First-principles data

formula; symmetry; system; theory; remark; result; experimental value
Ni6PdPt; P4/mmm; -; r2SCAN; -; net spin moment 0.68 μB per atom; -
ordered Ga0.8Al0.2P0.6As0.4; Cm; -; GFN1-xTB (tight binding); -; θD from the mean sound velocity 348.8 K; -
Ga2AlBAs4; Cm; -; MACE-MPA-0 (machine-learned potential); -; average volume per atom 21.1 Å3/atom; -
Mn3Ni3SbP2; P-6; -; PBE; -; net spin moment 0.81 μB per atom; -
HfZrTa2S8; P2/m; -3% uniaxial strain along [010]; r2SCAN+rVV10; -; electronic density of states near the Fermi level (within about 0.4 eV) 0.312 states/eV per atom; -
CsBr; Fm-3m; on the lattice of RbBr; HSE06; -; computed bandgap 5.91 eV; unstrained CsBr (Pm-3m): band gap 7.3 eV
delafossite ScCuO2; R-3m; +2.4% uniaxial strain along [0001], other dimensions held; PBE; doubtful; uniaxial tensile stress (negative in compression) 8.412 GPa; -
Ca2F6Mg2O; Pmmn; +2% biaxial strain parallel to (001), zero out-of-plane strain; PBEsol; doubtful; directionally averaged hole effective mass (harmonic mean) 8.236 m_e; -
MoSe6Sn2; C2/m; -; rev-vdW-DF2; -; mean bond length between the Se site and its 3 nearest neighbours 2.699 Å; -
AgNbO6Sr2; Fm-3m; -; MACE-MPA-0 (machine-learned potential); -; "arithmetic mean of the Voigt and Reuss shear moduli 22.48 GPa; polycrystalline Young's modulus (Hill) 63.66 GPa; C11 135.0 GPa; C12 121.8 GPa; C44 47.68 GPa; Poisson's ratio from the Hill-averaged bulk and shear moduli 0.416"; -
SnTe2Zn; R-3m; P = 3 GPa; RPBE; -; "electronic density of states near the Fermi level (within about 0.2 eV) 0.263 states/eV per atom; average electron speed at the Fermi level 6.847 10⁵ m/s"; -
ordered InP0.5As0.5; I-42d; -; PBEsol; -; average volume per atom 26.7 Å3/atom; -
AsClV; Amm2; (100) biaxial strain, ε = -4.5%; vdW-DF; -; computed bandgap 0.00 eV; -
Nb3O8Zr; Cmmm; (010) biaxial strain, ε = +1.2%; r2SCAN; -; "E(ε) − E(0) 5.037 meV per atom; average in-plane normal stress (+ tensile, − compressive) 6.333 GPa"; -
Ba2HfS4; I4/mmm; (100) biaxial strain, ε = +1.5%; HSEsol; -; computed bandgap 1.62 eV; -
AlInNSb; R3m; (0001) biaxial strain, ε = +2%; PBE; -; electronic density of states near the Fermi level (within about 0.2 eV) 0.215 states/eV per atom; -
Heusler Co2GaMn; -; -; rSCAN; -; computed bandgap 0.00 eV; band gap 0 eV (a metal, no gap)
ordered SnSSe0.5Te0.5; P3m1; P3m1 ordered phase, 10% dissimilar pairs; PBEsol+D3; doubtful: it includes the strain energy of another functional's geometry; E − E(P3m1 order, 40% unlike pairs) 2.336 meV per atom; -
Hf4Al2CN; P-3m1; -2.4% biaxial strain in the (0001) plane; PET-OMat-S (machine-learned potential); -; "E(ε) − E(0) 17.13 meV per atom; average in-plane normal stress (+ tensile, − compressive) -7.452 GPa"; -
ordered Ba0.5Sr0.5Hf0.5Zr0.5O3; Pmmm; -0.5% uniaxial deformation along [001]; PBE; -; computed min. direct gap 3.586 eV; -
BP; P6_3/mmc; -; r2SCAN+rVV10; doubtful: the gap is so narrow that the bands may be crossed or inverted; computed bandgap 0.13 eV; BP (zinc blende, F-43m): band gap 2.0 eV
GaBP2; P3m1; -; LDA (VWN); -; CBM effective mass 0.32 m_e; -
tetragonal O3SrTi; I4/mcm; (001) biaxial strain, ε = -1%; MACE-MPA-0+D3(BJ) (machine-learned potential); without LO-TO splitting; top zone-centre optical mode 837 cm-1; unstrained O3SrTi (cubic perovskite, Pm-3m): highest zone-centre phonon 546 cm⁻¹ (earlier experimental reports)
Sr2SnZrO6; Amm2; at 8 GPa; PBE; -; "a-axis lattice constant 8.113 Å; lattice constant b 5.781 Å; c 5.781 Å; density 5.893 g/cm3; nearest-neighbor distance averaged over all atoms 2.194 Å; minimum first-shell coordination distance d_min of Sr 2.855 Å"; -
GeN4SiSn; Cm; -; PET-OMAD-S (machine-learned potential); -; lowest zone-centre optic mode frequency (negative when imaginary) 108.1 cm-1; -
ordered Ge0.5Sn2.5N4; F-43m; +3% uniaxial deformation along [001]; HSE06@PBE; -; computed min. direct gap 1.202 eV; -
TiBr3; -; sheet; r2SCAN; -; computed bandgap 0.15 eV; -
As2GaSb; Cm; -; r2SCAN+D3(BJ); doubtful: the gap is so narrow that the bands may be crossed or inverted; computed min. direct gap 0.221 eV; -
ordered Ta0.25Nb0.75Se2; P2/m; -0.75% uniaxial deformation along [100]; LDA; -; computed bandgap 0.00 eV; -
ordered Sn0.5Si0.5C; P6_3mc; -; r2SCAN; -; average volume per atom 13.2 Å3/atom; -
Au4NCl; I-4m2; -; WC; -; electronic density of states near the Fermi level (within about 0.2 eV) 0.236 states/eV per atom; -
MoNi6Si6; P6/mmm; -; revPBE; doubtful: it includes the strain energy of another functional's geometry; formation energy per atom -0.43 eV atom⁻¹; -